Calculated properties

DFT-r2SCAN predicts that kalistrontite (K2Sr(SO4)2) has a heat of formation of -2.23 eV atom⁻¹.

DFT-r2SCAN gives Y2NiRu3 (space group R-3m) a total magnetic moment per atom of 0.00 Bohr magnetons per atom.

DFT-HSE06 predicts that triclinic CaZrGeO5 (space group P-1) has a computed Eg of 5.67 eV.

DFT-r2SCAN gives orthorhombic FePd5 (space group Cmmm) a total magnetic moment per atom of 0.88 Bohr magnetons per atom.

DFT-r2SCAN predicts that monoclinic RbLiMoO4(11-3) (space group Cc) has a surface formation energy of 0.36 J m-2.

r²SCANh predicts that monoclinic BaPd3P2 (space group C2/m) has a mass per unit volume of 7.38 g/cm3 and a formation energy with respect to competing phases of 67 meV per atom.

DFT-HSE06 predicts that rhombohedral Cr2Ta2O11 (space group R-3m) has a computed Eg (direct) of 3.27 eV, a mass per unit volume of 4.42 g/cm3 and a formation energy with respect to competing phases of 73 meV per atom.

DFT-HSE06 predicts that triclinic Li2Mn3O7 (space group P-1) has a computed Eg of 3.56 eV.

r²SCAN+U gives triclinic BaFe2(P2O7)2 (space group P-1) a mass per unit volume of 3.49 g/cm3 and a formation energy with respect to competing phases of -32 meV per atom.

DFT-r2SCAN predicts that hexagonal Zr2ZnC(0001) (space group P63/mmc) has a surface formation energy of 1.37 J m-2.

DFT-HSE06 gives cubic Rb3HTe (space group Pm-3m) a computed Eg of 3.56 eV.

DFT-r2SCAN gives tetragonal CaSc2H7 (space group I4/mmm) a total magnetic moment per atom of 0.00 Bohr magnetons per atom.

GW (G0W0 from r²SCAN) predicts that monoclinic Tl3S2 (space group P21/m) (start: r²SCAN) has a computed Eg of 1.32 eV.

DFT-HSE06 gives La4Ti3O12 (space group R-3) a modulus of elasticity (HSE06) of 204 GPa, a shear modulus (HSE06) of 79 GPa and a bulk modulus (K) of 164.2 GPa.

DFT-HSE06 gives triclinic P4S10 (space group P-1) a computed Eg of 3.36 eV.

DFT-r2SCAN predicts that tetragonal RhSn2 (space group I4/mcm) has an atomic volume of 19.7 Å3/atom. In the lab, it shows a volume of 19.25 Å³/atom (diffraction).